Simulation summary

Crystal  Symmetry  observed  Method  E_form [eV/atom]
orthorhombic Ta3N5  -  formation enthalpy = -849.8 kJ/mol (powder, high-temperature oxide melt drop solution calorimetry)  rVV10  -1.12
RuGa2  Fddd  formation enthalpy = -123 kJ/mol (give or take 0.017, by direct synthesis calorimetry)  RPBE  -0.37
NaInO2  R-3m  -  r²SCAN+D4  -1.92
phenacite-type Li2WO4  -  formation enthalpy = -1603 kJ/mol  HSE06 hybrid DFT  -2.29
LiV3O8  P2_1/m  -  r²SCAN+D3  -2.50
BaSO4  Pnma  formation enthalpy = -1465 kJ/mol (barite, 298 K)  revPBE  -2.08
YRh2  Fd-3m  formation enthalpy = -0.678 eV per atom (by direct-synthesis calorimetry)  PET-OMATPES (a learned potential that was trained on r²SCAN), at its own relaxed structure and not DFT's  -0.77
α-As2Te3  -  formation enthalpy = -37.7 kJ/mol (monoclinic, 298.15 K)  r²SCAN+rVV10, corrected for spin-orbit coupling  0.00
zinc-blende ZnSe  F-43m  formation enthalpy = -163 kJ/mol (298 K)  optB88-vdW  -0.72
bismuthinite (Bi2S3)  -  formation enthalpy = -143 kJ/mol  PBE0  -0.36
Tl2TeI6  P2_1/c  -  PBE0  -0.43
Bi3O4Cl  C2/c  -  LAK  -1.39
FeAl  Pm-3m  formation enthalpy = -12.2 kcal/mol, or -0.265 eV/atom (B2)  HSE06+D3  -0.20
CsErZnSe3  Cmcm  -  AM05  -1.40
Cs2CuCl4  Pnma  -  DFT-LDA  -1.56
MnPSe3  R-3  -  BEEF-vdW  -0.33
Cs2ZnGe3Se8  P212121  -  r²SCAN+rVV10  -0.76
CsCl-type TmCd  Pm-3m  -  GGA-PBE  -0.32
CaAlSiN3  Cc  -  r2SCAN meta-GGA  -1.53
mixed-valence perovskite CsAuBr3  -  -  optB88-vdW  -0.95
marcasite-type RuAs2  -  -  vdW-DF3-opt2  -0.37
HgCl2  Pnma  formation enthalpy = -55 kcal/mol (HgCl2 type, 298 K)  r²SCAN+rVV10, corrected for spin-orbit coupling  -0.84
TlPbI3  Cmcm  -  OFR2  -0.69
Heusler Pd2TiIn  -  -  revPBE  -0.55
η-Ti4Ni2O  -  -  r²SCAN+rVV10  -1.17
CaGeO3 perovskite  Pnma  CaGeO3 (triclinic, P-1): formation enthalpy = -1285.3 kJ/mol, or -2.6642 eV/atom (298 K)  rev-vdW-DF2  -2.42
tetragonal SrC2  -  formation enthalpy = -84.5 kJ/mol (tetragonal, 298 K)  rev-vdW-DF2  -0.06
ErSi2  P6/mmm  -  PET-OMat (a learned potential that was trained on PBE), at its own relaxed structure and not DFT's  -0.51
Ba2V2Te2O11  P21/m  -  rVV10  -2.34
rock-salt ScN  -  formation enthalpy = -284.5 kJ/mol (single crystal, 298 K)  RPBE  -1.72
SrSeO4  P21/c  formation enthalpy = -1143 kJ/mol (298 K)  vdW-DF2  -1.81
cubic perovskite TlMnCl3  -  -  HSE06, corrected for spin-orbit coupling  -1.37